Computed values

Formula & Symmetry & System & experiment & Functional & Remark & Result \\
\hline
monoclinic C8H5NiS5 & P2_1 & - & - & r2SCAN+D3(BJ) & - & shortest Ni nearest-neighbour distance 2.062 Å; maximum distance from Ni to its first-shell neighbors 2.131 Å \\
rhombohedral Zn2Fe3Ge & R-3m & constrained to the Mg2Fe3Ge lattice & - & r²SCAN & - & magnetic moment 1.22 Bohr magnetons per atom \\
BaPbGa4O8 & Pm & - & - & r²SCAN & - & average electron effective mass 0.49 m0 \\
rhombohedral RuZrNbN2 & R3m & - & - & rSCAN & - & DOS near EF (about ±0.2 eV) 0.542 states/eV per atom \\
cubic Sc3TiO & Pm-3m & constrained to the Sc3SnO lattice & - & r²SCAN & - & magnetic moment 0.64 Bohr magnetons per atom \\
USbTe & P4/nmm & - & ordered moment 1.93 μB (tetragonal P4/nmm, single crystal, for U, magnetization) & LDA & - & DOS near EF (about ±0.2 eV) 2.649 states/eV per atom; spin polarisation of the electronic states near the Fermi level 88.67 %; largest atomic spin magnetic moment 2.231 Bohr magnetons \\
B2 CoFe & Pm-3m & - & saturation moment per atom 2.42 μB (magnetization) & SCAN & - & magnetic moment 2.39 Bohr magnetons per atom \\
rhombohedral Ge2S3H2 & R-3 & 4.5 GPa & - & HSE06+D3 & - & V/N 17.3 A^3/atom \\
rhombohedral Sc8Ge4TeSe3 & R-3m & - & - & r²SCAN & - & E_form -1.37 eV/atom \\
monoclinic Ce4IrSeS2 & P2/m & - & - & PBEsol+SOC & - & DOS near EF (about ±0.2 eV) 3.448 states/eV per atom; largest atomic spin magnetic moment 0.406 Bohr magnetons; magnitude of the largest atomic orbital magnetic moment 0.343 Bohr magnetons \\
orthorhombic WCoGe & Pnma & - & - & r²SCAN & - & DOS near EF (about ±0.4 eV) 0.642 states/eV per atom \\
Na2MnSnS4 & I-4 & on the lattice of Na2MnSnSe4 & - & DD-PBE0 & doubtful: the result may have an error that comes from the set-up or the analysis & strong optical absorption onset E_onset at 10 μm⁻¹ 2.992 eV \\
monoclinic MnPt2Co3 & C2/m & under uniaxial strain of +1.5% in the [010] direction, other dimensions fixed & - & PBEsol & - & DOS near EF (about ±0.2 eV) 1.500 states/eV per atom; spin polarisation of the electronic states near the Fermi level -31.79 %; largest atomic spin magnetic moment 3.015 Bohr magnetons; strain energy 2.049 meV/atom; uniaxial stress (tension positive) 3.893 GPa \\
monoclinic HfV2SnS8 & P2/m & - & - & LDA & - & DOS near EF (about ±0.4 eV) 0.566 states/eV per atom; spin polarisation of the electronic states near the Fermi level 59.01 %; largest atomic spin magnetic moment 1.072 Bohr magnetons \\
hexagonal ZrCoSi & P6_3mc & - & - & r²SCAN & - & calculated energy band gap 0.00 eV \\
Gd2S3-type Y2O3 & Pnma & (001) biaxial strain, ε = +1.6% & - & r²SCAN & - & maximum distance from O to its first-shell neighbors 2.591 Å; out-of-plane strain normal to (001) -1.583 % \\
orthorhombic Ca2VO4 & Pbam & in the ferromagnetic phase & - & LDA & - & magnetic moment 0.14 Bohr magnetons per atom \\
tetragonal Ta2Mn & I4/mmm & - & - & LDA (VWN) & - & DOS near EF (about ±0.2 eV) 0.410 states/eV per atom; average Fermi velocity 5.946 10⁵ m/s \\
tetragonal CrFe5Tl2 & I4/mmm & - & - & r²SCAN & doubtful & lowest ω_opt(Γ) (< 0 if imaginary) -48.96 1/cm \\
orthorhombic Cu2BiSbS2F4 & Amm2 & - & - & r²SCAN & - & average electron effective mass 0.46 m0 \\
PbH4 & C2/c & - & - & optB88-vdW & - & V/N 15.9 A^3/atom \\
Ag4Cu3Al & I4/mmm & - & - & LAK & - & DOS near EF (about ±0.2 eV) 0.285 states/eV per atom \\
trigonal Sr3Mg2Ag2Bi4 & P-3m1 & (0001) biaxial strain, ε = +1.2% & - & r²SCAN & - & strain energy 2.809 meV/atom; average of the two in-plane principal stresses (tension taken as positive) 1.212 GPa \\
tetragonal CuCr2S4 & I4_1/amd & (001) biaxial strain, ε = -2% & - & optB88-vdW & - & DOS near EF (about ±0.4 eV) 0.406 states/eV per atom; spin polarisation of the electronic states near the Fermi level 79.50 %; largest atomic spin magnetic moment 2.705 Bohr magnetons \\